Computed values

crystal, symmetry, system, method, remark, result, measured
WMoO6, Fm-3m, -, PBEsol+U, -, frequency of the lowest Γ-point optical mode (negative values denote imaginary frequencies) -328.7 1/cm, -
Hg2CrO4, I4/mmm, -, r²SCAN, doubtful: it includes the strain energy of another functional's geometry, formation enthalpy -0.86 eV atom⁻¹, -
delta2-MoN, -, "ε = -4.5% along [0001], all other strain components zero", PET-OMAD-S (machine-learned potential), -, energy relative to the unstrained structure 47.29 meV per atom; uniaxial tensile stress (negative in compression) -36.31 GPa, -
L12 TiNi3, -, -, SevenNet-0 (machine-learned potential), -, formation enthalpy -0.48 eV atom⁻¹, TiNi3 (P63/mmc): formation enthalpy = -175 kJ/mol (solution calorimetry in liquid Al)
Pd3Nb2Se8, Pbam, "+2% biaxial strain in (001), no Poisson relaxation", r²SCAN, -, reciprocal of the direction-averaged inverse hole effective mass 0.802 mₑ; energy relative to the unstrained structure 2.134 meV per atom; mean biaxial stress (tension positive) 0.862 GPa, -
SnGeBi2Te5, Cm, under uniaxial strain of +3.6% in the [100] direction, PET-MAD-S 1.6 (machine-learned potential), -, cell volume per atom 35.0 Å³/atom, -
B4AlNSb4, R3m, -, PBEsol, -, elastic stiffness constant C44 55.22 GPa; Voigt-Reuss-Hill Poisson ratio ν_VRH 0.229; isotropic aggregate V_P 5.949 km s⁻¹; isotropic aggregate V_S 3.526 km s⁻¹; θ_D^el 455.0 K, -
Na2Nb3S6Te, P-62m, -, PET-OMAD-S (machine-learned potential), -, frequency of the lowest Γ-point optical mode (negative values denote imaginary frequencies) 19.28 1/cm, -